Q: What does r2SCAN meta-GGA give for LiLaIrIn$_{4}$ [P4/mmm, tetragonal]?
A: The bulk modulus is 68 GPa.

Task: estimate the DFT (PBE) result for LaAu2 [P6/mmm].
Answer: theoretical band gap 0.00 eV

Q: What does r2SCAN meta-GGA give for CsLi$_{2}$LaAs$_{2}$ [P$\bar{3}$m1, trigonal]?
A: The formation energy is -1.08 eV per atom.

Task: estimate the r2SCAN+rVV10 result for NiThI [P$\bar{3}$m1, trigonal].
Answer: volume 28.3 Å³ per atom

Q: What does r2SCAN meta-GGA give for MoIrBe [Pnma, orthorhombic]?
A: The shear modulus is 122 GPa and the Young's modulus is 315 GPa.

Q: What does r2SCAN meta-GGA give for Sr$_{2}$CoOsO$_{6}$ [P$\bar{1}$, triclinic]?
A: The formation energy is -2.09 eV per atom.

Q: What does r2SCAN meta-GGA give for Li$_{3}$AlN$_{2}$ [I$\bar{4}$2d, tetragonal]?
A: The theoretical band gap is 3.43 eV.
Measurements on Li3AlN2 (cubic, Ia-3) find a band gap of 4.4 eV.

Task: estimate the r2SCAN+rVV10 result for YBiSe3 [Pnma].
Answer: formation energy -1.30 eV per atom

Task: estimate the r2SCAN meta-GGA result for TaBeB$_{4}$ [Cmmm, orthorhombic].
Answer: net magnetic moment 0.00 μB per atom

Q: What does HSE06 hybrid DFT give for spinel HgCr$_{2}$Se$_{4}$?
A: The formation energy is -0.74 eV per atom.

Task: estimate the HSE06 hybrid DFT result for C$_{3}$S$_{2}$ [Cmce, orthorhombic].
Answer: theoretical least direct gap 2.53 eV

Q: What does r2SCAN meta-GGA give for Pt$_{5}$TlAs [P4/mmm, tetragonal]?
A: The net magnetic moment is 0.00 μB per atom.

Task: estimate the r2SCAN meta-GGA result for NaBeH$_{3}$ [P2$_{1}$2$_{1}$2$_{1}$, orthorhombic].
Answer: formation energy -0.26 eV per atom

Task: estimate the HSE06 hybrid DFT result for LiBe$_{3}$AlO$_{5}$ [P6$_{3}$mc, hexagonal].
Answer: theoretical band gap 9.13 eV

Q: What does HSE06+D3 give for RbBi [P2$_{1}$2$_{1}$2$_{1}$, orthorhombic]?
A: The net magnetic moment is 0.00 μB per atom.

Q: What does DFT (PBE) give for RbAuI3 [C2/m]?
A: The formation energy is -0.69 eV per atom.

Q: What does r2SCAN meta-GGA give for ordered Rb$_{0.5}$Na$_{0.5}$F [P4/mmm, tetragonal]?
A: The theoretical least direct gap is 5.61 eV.

Task: estimate the r2SCAN meta-GGA result for CuFeSe$_{2}$ [Fmm2, orthorhombic].
Answer: largest altermagnetic splitting 0.32 eV, mean altermagnetic splitting 0.066 eV and lead of the best altermagnetic order over the best other 23.3 meV per magnetic atom

Task: estimate the r2SCAN+rVV10 result for Ag2PbSe3 [Cmc21].
Answer: density 6.43 g/cm³, energy above competing phases 160 meV/atom, cohesive energy 3.06 eV/atom and states at Fermi level 0.03 per eV per atom

Q: What does r2SCAN meta-GGA give for EuRhPd [Imma]?
A: The volume is 18.8 Å³ per atom.

Task: estimate the r2SCAN meta-GGA result for Mn$_{2}$Fe$_{6}$O$_{11}$ [P1, triclinic].
Answer: volume 10.6 Å³ per atom

Task: estimate the r2SCAN+rVV10 result for CsTaN$_{2}$ [I$\bar{4}$2d, tetragonal].
Answer: theoretical band gap 2.61 eV
Experiment gives CsTaN2 (Fd-3m) a band gap of 2.2 eV (powder, diffuse reflectance).

Q: What does r2SCAN+D4 give for ordered PtBr$_{0.5}$Cl$_{1.5}$ [P1, triclinic]?
A: The density is 6.59 g/cm³.

Task: estimate the r2SCAN+rVV10 result for TlLuOS [R$\bar{3}$m, rhombohedral].
Answer: volume 20.4 Å³ per atom